crystal & space group & case & functional & remark & result & experimental value \\
\hline
Ca4NBiTe & Cmcm & - & HISS & - & calculated direct band gap 2.046 eV & - \\
KGaSe2 & I4/mcm & - & HSE & - & calculated direct band gap 3.297 eV & - \\
Cu₂PtFe & No. 99 & - & GGA-PBEsol & - & elastic tensor component C12 104.4 GPa; elastic tensor component C13 167.0 GPa; elastic tensor component C33 220.2 GPa; elastic tensor component C44 119.9 GPa; highest spin magnetic moment among all atomic sites 2.732 μB; Poisson's ratio (Voigt–Reuss–Hill average) 0.319 & - \\
W2AlInO8 & Cm & - & PET-OMat-S (machine-learned potential) & doubtful: it relaxed to a cell whose proportions differ from the given one's by over 8% & volume per atom 12 Å^3/atom & - \\
SrCaSn & F-43m & - & LDA & - & volume per atom 37 Å^3/atom & SrCaSn (Pnma): volume 35.12 Å³/atom (diffraction) \\
Ti2Nb2SeS & Imma & +2.25% shear strain between [010] and [001] & BEEF-vdW & - & density of states N(E) averaged over approximately E_F ± 0.4 eV 0.668 states/eV per atom; strain-induced change in total energy 0.590 meV/atom; τ_shear 0.443 GPa & - \\
Hf₂CO & No. 129 & - & GGA-PBEsol & doubtful: two programs disagree under PBEsol & Voigt–Reuss–Hill shear modulus 93.65 GPa; Poisson's ratio (Voigt–Reuss–Hill average) 0.319; polycrystalline longitudinal sound velocity 5.119 km/s; isotropic aggregate V_S 2.642 km/s; Debye temperature (elastic) 385.6 K & - \\
Rb₅Cs₃S₄ & No. 6 & - & GGA-PBEsol & without LO-TO splitting & top zone-centre optical mode 185 cm-1 & - \\
HgCa₄O₅ & No. 87 & - & MACE-MPA-0 (machine-learned potential) & - & volume per atom 14 Å^3/atom & - \\
AlTa₂C MAX phase & - & under biaxial strain of -2% in the (11-20) plane & PET-MAD-S 1.6 (machine-learned potential) & without LO-TO splitting & top zone-centre optical mode 643 cm-1 & - \\
AuCuRb₂C₄ & No. 47 & - & MACE-MPA-0 (machine-learned potential) & doubtful: it relaxed to a cell whose proportions differ from the given one's by over 8% & minimum optical phonon frequency ω_min at the Γ point (imaginary modes negative) 35.22 cm-1 & - \\
Sn₂Ge₃SiN₈ & No. 160 & +0.75% uniaxial deformation along [0001] & r²SCAN & - & volume per atom 11 Å^3/atom & - \\